Simulation summary

- Co2RhRu [P3m1, trigonal]: PBE (remark: doubtful: it includes the strain energy of another functional's geometry) E_f 0.1 eV/atom
- silver antimony selenide [R-3m, rhombohedral]: PET-OMat-S (machine-learned potential) E_f -0.2 eV/atom [experiment: AgSbSe2 (Fm-3m): formation enthalpy = -91 kJ/mol (298 K, EMF)]
- VReS2Se2 [P-6m2, hexagonal]: LDA (remark: doubtful: it includes the strain energy of another functional's geometry) E_f -0.6 eV/atom
- VNbTi2Se8 [Pmmm, orthorhombic]: PBEsol (remark: doubtful: it includes the strain energy of another functional's geometry) E_f -0.8 eV/atom
- AlPt [R-3m]: MACE-MPA-0 (machine-learned potential) E_f -0.8 eV/atom [experiment: AlPt (P213): formation enthalpy = -199.9 kJ/mol (quoted from the de Boer and Pretorius compilations)]
- Al6NiCoRu [P3m1, trigonal]: PBEsol E_f -0.3 eV/atom
- Al4P2AsSb [Pmm2, orthorhombic]: LDA E_f -0.5 eV/atom
- Ta2CN [Imm2, orthorhombic]: PBE E_f -0.7 eV/atom